DFT results

In experiments on As (Cmce), the volume is 22.43 Å³/atom (diffraction). We ran LDA on arsenic (space group R-3m) and found that its cell volume per atom is 22.5 Å³ per atom. When W2Ba3O9 (R-3c) at ambient pressure is measured, the volume is 14.80 Å³/atom (diffraction). We ran PBEsol on W2Ba3O9 (space group R-3m) (at p = 6 GPa) and found that its cell volume per atom is 13.3 Å³ per atom. We ran MACE-MPA-0 (machine-learned potential) on HfCdCu2Se4 (space group I-42m) (-0.5% [001] uniaxial strain) and found that its cell volume per atom is 25.2 Å³ per atom. We ran EAM (force field) on Ni3Pd3Co4 (space group P3m1) (+1% [11-20] uniaxial strain) and found that its cell volume per atom is 12.4 Å³ per atom. In the lab, unstrained In2Ge2O7 (C2/m) shows a volume of 12.54 Å³/atom (diffraction). We ran PBEsol on cubic indium germanate (+1.2% [110] uniaxial strain) and found that its cell volume per atom is 10.6 Å³ per atom. When Sn2Se (space group P63/mmc) is calculated with PBEsol, the cell volume per atom is 25.6 Å³ per atom. We ran BEEF-vdW on Bi2Ba (space group C2/m) and found that its cell volume per atom is 41.5 Å³ per atom. As measured, Li (Im-3m) has a volume of 21.63 Å³/atom (293 K, diffraction). We ran BLYP on lithium (space group I4/mmm) and found that its cell volume per atom is 20.0 Å³ per atom. Experiment gives unstrained K2SnCl6 (Fm-3m) a volume of 27.64 Å³/atom (diffraction). When cubic potassium hexachlorostannate (under biaxial strain of -2% in the (001) plane) is calculated with PBEsol, the cell volume per atom is 26.6 Å³ per atom. When AgV3 (space group Pm-3m) is calculated with PBEsol, the cell volume per atom is 14.0 Å³ per atom. When Ni2YLaGe4 (space group Amm2) (under biaxial strain of -0.75% in the (001) plane) is calculated with PBEsol, the cell volume per atom is 17.9 Å³ per atom. When TiNb2SiC4 (space group P3m1) is calculated with HSE06, the cell volume per atom is 12.8 Å³ per atom. When SmIn2O4Cl (space group P4/mmm) is calculated with SOGGA, the cell volume per atom is 15.2 Å³ per atom. We ran GFN1-xTB (tight binding) on Ag8Ta (space group I4/mmm) (under biaxial strain of +1.6% in the (001) plane) and found that its cell volume per atom is 18.2 Å³ per atom. When VBaO3 (space group Pm-3m) is calculated with PBEsol (remark: doubtful), the cell volume per atom is 11.8 Å³ per atom. We ran PET-OMAD-S (machine-learned potential) on MoYN3 (space group Ama2) and found that its cell volume per atom is 14.4 Å³ per atom. We ran r²SCAN on CaLaPt2Ni6B2 (space group P6/mmm) (-1% biaxial strain in the (0001) plane) and found that its cell volume per atom is 13.3 Å³ per atom. When MgAuNb (space group P63/mmc) is calculated with HISS, the cell volume per atom is 17.4 Å³ per atom. We ran HSE06 on SnIn4Ca5 (space group P4/mmm) and found that its cell volume per atom is 28.7 Å³ per atom. In the lab, C9Fe3O9Te2 (P-1) at ambient pressure shows a volume of 17.23 Å³/atom (diffraction). When C9Fe3O9Te2 (space group P-1) (at p = 0.5 GPa) is calculated with r2SCAN+rVV10, the cell volume per atom is 15.7 Å³ per atom. We ran PET-OMat-S (machine-learned potential) on Bi3Se2S2 (space group C2/m) and found that its cell volume per atom is 31.0 Å³ per atom. We ran MACE-MPA-0 (machine-learned potential) on HgCdS2 (space group Cm) and found that its cell volume per atom is 26.7 Å³ per atom. When InBa2 (space group P-62m) is calculated with PET-OMAD-S (machine-learned potential), the cell volume per atom is 43.5 Å³ per atom. In experiments on C5H6N2O5 (P-1) at ambient pressure, the volume is 9.51 Å³/atom (298 K, diffraction). We ran rVV10 on C5H6N2O5 (space group P-1) (at p = 2 GPa) and found that its cell volume per atom is 8.3 Å³ per atom.